Simulation summary

## La2LuCr3O9 (space group P63cm)
r²SCAN results
largest atomic spin magnetic moment: 2.960 μ_B

## LiPbTiH₆ (space group I4̄m2, tetragonal)
vdW-DF-cx results
largest atomic spin magnetic moment: 0.417 μ_B

## K₂Mn₂O₃ (space group P2₁/c, monoclinic), (100) plane strained biaxially by -1.5%
LDA results
largest atomic spin magnetic moment: 4.702 μ_B

## TlMnO₃ (space group P6₃cm, hexagonal)
PBE+U results
largest atomic spin magnetic moment: 3.950 μ_B

## Li₃Co₃AgO₆ (space group P1, triclinic)
PBE+U results
largest atomic spin magnetic moment: 2.680 μ_B

## Bi2RuFeO6 (space group R3)
HSE03 results
remark: doubtful
largest atomic spin magnetic moment: 4.125 μ_B

## NaFeP₃O₉ (space group P6̄c2, hexagonal)
PBE+U results
largest atomic spin magnetic moment: 3.780 μ_B

## MnFePtCo5 (space group Pmmm), -3.6% uniaxial strain along [001]
GGA-PBEsol results
largest atomic spin magnetic moment: 2.495 μ_B
σ_uniaxial (tensile > 0): -12.05 GPa

## HfVTi₂O₈ (space group Cmmm, orthorhombic), ε_[100] = -1.6%, uniaxial
GGA-PBEsol results
largest atomic spin magnetic moment: 0.865 μ_B
strain energy: 3.683 meV atom⁻¹
σ_uniaxial (tensile > 0): -6.628 GPa

## GdRh₄Al₂Ge₄ (space group I4̄2m, tetragonal)
PBE+U results
largest atomic spin magnetic moment: 6.900 μ_B

## CoAl2O4 (space group Fd-3m)
r²SCAN results
remark: not the ground state
largest atomic spin magnetic moment: 2.647 μ_B
experiment: ordered moment = 2.4 μB (spinel, powder, for Co, 1.6 K, zero-field 59Co NMR with measured hyperfine coupling)

## MnVS₃ (space group C2, monoclinic), lattice parameters set to MnPS₃ values
rev-vdW-DF2 results
largest atomic spin magnetic moment: 2.980 μ_B

## Eu₂LaPd₄Zn₄ (space group Immm, orthorhombic)
PBE+U results
largest atomic spin magnetic moment: 6.720 μ_B

## ordered MnSe₀.₂₅Te₀.₇₅ (space group P4mm, tetragonal), (001) plane strained biaxially by -1%
r2SCAN+rVV10 results
largest atomic spin magnetic moment: 3.990 μ_B

## PtB₂CrO₆ (space group R3̄, rhombohedral)
r²SCAN results
largest atomic spin magnetic moment: 2.960 μ_B

## Sr2CrVO6 (space group Fm-3m)
r²SCAN results
largest atomic spin magnetic moment: 2.640 μ_B

## layered Li₂MnO₃ (space group C2/m, monoclinic), (001) plane strained biaxially by -1.5%
LDA results
largest atomic spin magnetic moment: 2.501 μ_B
strain energy: 4.136 meV atom⁻¹
average in-plane stress (tensile positive): -5.221 GPa
experiment: unstrained Li2MnO3 (C2/m): ordered moment = 2.345 μB (for Mn, 6 K, neutron powder diffraction)

## Ca₃CoO₄F (space group I4/mcm, tetragonal)
r²SCAN results
largest atomic spin magnetic moment: 2.900 μ_B

## Ba2CoMoO6 (space group Fm-3m)
HSE results
largest atomic spin magnetic moment: 2.717 μ_B
experiment: ordered moment = 2 μB (for Co, 4 K, neutron diffraction)

## K₂HgNiF₆ (space group Fm3̄m, cubic)
PBE+U results
largest atomic spin magnetic moment: 1.820 μ_B

## Eu₂CoMoO₆ (space group Immm, orthorhombic)
PBE+U results
largest atomic spin magnetic moment: 6.710 μ_B

## CuInCr₂Se₆ (space group R3, rhombohedral)
HSE results
largest atomic spin magnetic moment: 3.123 μ_B

## InCoO2 (space group P41212)
PBE+U results
largest atomic spin magnetic moment: 2.640 μ_B

## MnBr₂ (space group C2/m, monoclinic), (001) biaxial strain, ε∥ = +1.6%, ε⊥ = 0
r2SCAN+rVV10 results
largest atomic spin magnetic moment: 4.511 μ_B
strain energy: 3.208 meV atom⁻¹
average in-plane stress (tensile positive): 1.176 GPa
experiment: unstrained MnBr2 (trigonal, P-3m1): ordered moment = 5 μB (for Mn, 1.35 K)